In$_{2}$Zn$_{2}$CdO$_{6}$ (R3m) (at 2.5 GPa) was studied in MACE-MPA-0 (machine-learned potential), where its volume per atom equals 14 Å³ per atom. Within r2SCAN, SnIn$_{2}$CaO$_{6}$ (R3) is found to have a volume per atom of 13 Å³ per atom. Within N12, Zn$_{3}$Pt$_{2}$Sc (P6/mmm) (+1% biaxial strain in the (0001) plane) is found to have a volume per atom of 16 Å³ per atom. Within HSE06, WO$_{3}$ (P4/nmm) (-2.4% biaxial strain in the (100) plane) is found to have a volume per atom of 13 Å³ per atom. When unstrained WO3 (P4/nmm) is measured, the volume is 13.83 Å³/atom (diffraction). Zn2SiO4 (I-42m) was studied in PET-OMat-S (machine-learned potential), where its volume per atom equals 13 Å³ per atom. In experiments on Zn2SiO4 (R-3), the volume is 12.52 Å³/atom (diffraction). Within PBEsol, AuTa$_{4}$ (I4/m) (-1% biaxial strain in the (110) plane) is found to have a volume per atom of 17 Å³ per atom. Ga$_{2}$HgSe$_{4}$ (P$\bar{4}$2m) was studied in PBEsol, where its volume per atom equals 25 Å³ per atom. Within HSE06, PtSrBaBr (P2$_{1}$/m) is found to have a volume per atom of 33 Å³ per atom. SnAg$_{2}$MgSe$_{3}$Te (Cm) was studied in r2SCAN+SOC, where its volume per atom equals 29 Å³ per atom. LaPt2Al3 (P6/mmm) was studied in HSE06, where its volume per atom equals 19 Å³ per atom. GaPt$_{2}$Y$_{3}$ (P4/mmm) was studied in HSE06, where its volume per atom equals 22 Å³ per atom. Within r2SCAN, TiSc$_{4}$O$_{8}$ (C2/m) (-1.5% biaxial strain in the (010) plane) is found to have a volume per atom of 12 Å³ per atom. Within SevenNet-l3i5 (machine-learned potential), InPt$_{2}$Mg (I4/mmm) (-3% biaxial strain in the (001) plane) is found to have a volume per atom of 16 Å³ per atom. Within LDA, Sn$_{2}$Pb$_{2}$S$_{3}$Te (Amm2) is found to have a volume per atom of 25 Å³ per atom. GaYH$_{6}$ (R$\bar{3}$m) (+1% biaxial strain in the (0001) plane) was studied in r2SCAN, where its volume per atom equals 9 Å³ per atom. Within PBEsol, InAuNiPd (Pmmm) (-3% biaxial strain in the (001) plane) is found to have a volume per atom of 15 Å³ per atom. Nb$_{2}$TiSi$_{6}$ (C222) was studied in r2SCAN+SOC, where its volume per atom equals 14 Å³ per atom. Within HSE12s, NiTaHfSi$_{3}$ (Amm2) is found to have a volume per atom of 15 Å³ per atom. AlAuSe$_{2}$ (I$\bar{4}$2d) was studied in MACE-MPA-0 (machine-learned potential), where its volume per atom equals 25 Å³ per atom. H2Ba2SOI2 (Cm) was studied in vdW-DF2, where its volume per atom equals 29 Å³ per atom. Within HSE06, BaSrPt2Ni2 (Imm2) is found to have a volume per atom of 19 Å³ per atom. Within r2SCAN, Au5Ni (P4/mmm) is found to have a volume per atom of 16 Å³ per atom. SrSiF$_{6}$ (R$\bar{3}$) was studied in r2SCAN, where its volume per atom equals 14 Å³ per atom. Within PBEsol, TiWZrN$_{2}$ (Cc) is found to have a volume per atom of 12 Å³ per atom. CdRb$_{2}$GeS$_{4}$ (I$\bar{4}$) was studied in LDA, where its volume per atom equals 26 Å³ per atom. Within HSE06, TiZrSi (I4/mmm) is found to have a volume per atom of 17 Å³ per atom. AuNa$_{2}$As (Cmcm) was studied in r2SCAN, where its volume per atom equals 22 Å³ per atom. TiCrSi$_{3}$C$_{5}$ (P3m1) was studied in PET-OMat-S (machine-learned potential), where its volume per atom equals 11 Å³ per atom. Within HSE06, In$_{4}$AgAu (P4/mmm) is found to have a volume per atom of 24 Å³ per atom. Within PBEsol, LuY$_{3}$Ba$_{4}$O$_{10}$ (Cm) (-1% biaxial strain in the (010) plane) is found to have a volume per atom of 18 Å³ per atom. AlInCuZr (Pmmm) was studied in r2SCAN+SOC, where its volume per atom equals 18 Å³ per atom. AlPd$_{2}$Nb (P4/mmm) (at 2 GPa) was studied in PBEsol, where its volume per atom equals 15 Å³ per atom.